First-principles data

CGe₁₃ (space group #119) | GGA-PBEsol | average volume per atom 21 Å³ per atom
TiSnS₂Se₂ (space group #156), P = 2 GPa | r²SCAN | calculated direct band gap 0.339 eV
Ga₂In (space group #166) | MACE-MPA-0 (machine-learned potential) (remark: doubtful: it relaxed to a cell whose proportions differ from the given one's by over 8%) | average volume per atom 24 Å³ per atom
NiPt₄Co (space group #123) | HISS | mean density of states in a window of roughly ±0.2 eV centred on E_F 0.315 states/eV per atom | electron spin polarization in an energy window around E_F -13.77 % | largest local magnetic moment (spin contribution) 2.506 μ_B
SnB₂TiO₆ (space group #148), +1.6% biaxial strain parallel to (112̄0), zero out-of-plane strain | r²SCAN | energy difference ΔE with respect to the unstrained lattice 4.853 meV/atom | half-trace of the in-plane stress tensor (compression negative) 4.199 GPa
ordered MgSe₀.₅Te₀.₅ (space group #160), biaxially strained by -1.2% in the (0001) plane | PET-OMat-S (machine-learned potential) | energy difference ΔE with respect to the unstrained lattice 1.933 meV/atom | half-trace of the in-plane stress tensor (compression negative) -0.826 GPa
SrTlO6I (space group P312) | PBEsol+D3 | lowest optical phonon frequency at Γ (imaginary shown as negative) 44.58 1/cm
ZnCo₂Ge₂ (space group #164) | HSEsol | mean density of states in a window of roughly ±0.2 eV centred on E_F 0.380 states/eV per atom
SrPb5Se6 (space group C2/m) | HSE06 | calculated direct band gap 1.388 eV
YGaAlN3 (space group P63mc) | GGA-PBEsol | low-frequency dielectric constant 12
InTaO4 (space group C2/m), +1.5% uniaxial strain along [010] | r²SCAN+D3(BJ) | low-frequency dielectric constant 16
Cu₂RhTi (space group #139) | HSE06 (remark: doubtful: it includes the strain energy of another functional's geometry) | E_form -0.4 eV/atom
Sn₃STe₂ (space group #8) | r²SCAN | direction-averaged hole mass m_h (harmonic mean) 0.090 m₀
ZnGeN2 (space group I-42d) | mBJ | electron band mass 0.24 m₀
CuSrSF (space group #129) | r²SCAN+SOC | average volume per atom 17 Å³ per atom [expt.: volume 16.94 Å³/atom (diffraction)]
ordered BaMg₀.₅Cd₁.₅Sb₂ (space group #21) | MACE-MPA-0 (machine-learned potential) | E_form -0.6 eV/atom
GaBAsSb (space group #156) | HSE06 (remark: doubtful) | calculated bandgap 0.4 eV
ordered Rb₀.₅Na₀.₅ZnAs (space group #164) | GAM | G_H 18.35 GPa | isotropic Young's modulus in the Voigt–Reuss–Hill (VRH) scheme 44.59 GPa | c11 86.23 GPa | c12 22.67 GPa | c13 6.65 GPa
IBr₃ (space group #2), P = 3 GPa | PET-OMAD-S+D3(BJ) (machine-learned potential) | average volume per atom 27 Å³ per atom
titanium aluminide (TiAl) (space group #227) | LDA | net magnetic moment μ 0.2 μ_B/atom
ordered PbSnSeTe₀.₅S₀.₅ (space group #8), -1.6% uniaxial deformation along [010] | PET-OMAD-S (machine-learned potential) | average volume per atom 28 Å³ per atom
Pb3Sn3SeS5 (space group Cm), +1.5% biaxial strain in the (100) plane | r²SCANh | calculated direct band gap 1.391 eV
GaNi₂Y₂ (space group #71), biaxially strained by -0.75% in the (001) plane | r²SCAN | average volume per atom 18 Å³ per atom
Co2AlGe (space group P4/mmm), on the lattice of Co2AlSi | GGA-PBEsol | mean density of states in a window of roughly ±0.2 eV centred on E_F 0.411 states/eV per atom | Fermi-surface average of v_F 4.251 10⁵ m/s | electron spin polarization in an energy window around E_F 14.51 % | largest local magnetic moment (spin contribution) 0.589 μ_B
Sc₂MnS₂Se₂ (space group #1) | r²SCAN+rVV10 | E_form -1.6 eV/atom
ordered SrS₀.₅Se₀.₅ (space group #166) | r²SCAN | average volume per atom 29 Å³ per atom
AlCo₃Sc₂ (space group #166) | GGA-PBEsol | average volume per atom 14 Å³ per atom
Sc₂Cd₂O₅ (space group #160) | MACE-MPA-0 (machine-learned potential) (remark: without LO-TO splitting) | highest-frequency Γ mode without LO–TO splitting 555 1/cm
Cd3In2GaP3Se3 (space group Cm), +0.8% biaxial strain in the (010) plane | HSE06 | lowest optical phonon frequency at Γ (imaginary shown as negative) 49.17 1/cm
AgIr₂Cd₃ (space group #123) | HSE06 | E_form 0.1 eV/atom
SiN₂ (space group #205), +1% uniaxial deformation along [110] | HSE06 | calculated direct band gap 7.234 eV
ordered Mg₀.₂₅Cd₀.₇₅S₀.₂₅Te₀.₇₅ (space group #156) | GGA-PBEsol | lowest optical phonon frequency at Γ (imaginary shown as negative) 23.19 1/cm